DFT (LDA) gives barium magnesium fluoride (#63) (+1% uniaxial strain along [010]) a theoretical minimum direct energy gap of 6.767 eV. In experiments on unstrained BaMgF4 (Cmc21), the optical gap is 9.5 eV (absorption onset from transmission and excitation spectra).
DD-r²SCANH gives C12H9NOS2 (#14) (at 2 GPa) a theoretical minimum direct energy gap of 4.144 eV.
GAM gives Mo2SSeTe2 (#160) a theoretical minimum direct energy gap of 0.909 eV.
HSEsol gives AgInTe2 (I-42d) (+1% biaxial strain in the (100) plane, other dimensions held) a theoretical minimum direct energy gap of 0.832 eV. Measurements on unstrained AgInTe2 (I-42d) find a smallest direct gap of 1.12 eV (300 K, absorption).
DFT-r2SCAN gives SnGe3SSe3 (Cm) (remark: doubtful: it relaxed to a cell whose proportions differ from the given one's by over 8%) a theoretical minimum direct energy gap of 0.527 eV.
optB88-vdW predicts that C7H8N4Te (P21) has a theoretical minimum direct energy gap of 1.625 eV.
DFT-HSE06 predicts that Ge2Sn2TeSSe2 (#8) (at 0.5 GPa) has a theoretical minimum direct energy gap of 0.891 eV.
GW (G0W0@PBE) gives Sn4HfS4Se6 (#156) a theoretical minimum direct energy gap of 1.571 eV and a median ħω of optical transitions of 5.384 eV.
mBJ predicts that Na4SeO5 (#79) has a theoretical minimum direct energy gap of 4.398 eV.
DFT-HSE06 gives SnCuYS3 (#11) (-1.5% biaxial strain in the (001) plane) a theoretical minimum direct energy gap of 2.333 eV, a total energy per atom referenced to zero strain of 2.654 meV atom⁻¹ and a half-trace of the in-plane stress tensor (compression negative) of -1.308 GPa.
DFT (LDA) predicts that Pb2SeS (#123) has a theoretical minimum direct energy gap of 0.193 eV. Experimentally, PbS0.5Se0.5 (alloy, Fm-3m) has a band gap of 0.33 eV (300 K).
TASK predicts that Bi2SeO6 (#68) has a theoretical minimum direct energy gap of 3.467 eV.
DD-RSH-CAM gives C7H3ClN2O2 (#2) (-0.8% uniaxial strain along [010]) a theoretical minimum direct energy gap of 5.830 eV.
DD-r²SCANH gives Zr2SnSrO6 (#146) (at 4 GPa) a theoretical minimum direct energy gap of 4.628 eV.
DFT-r2SCAN gives GaAl3Ca2B4O14 (#146) a theoretical minimum direct energy gap of 5.186 eV.
HSE12 gives CdZn2STe2 (C222) a theoretical minimum direct energy gap of 1.099 eV.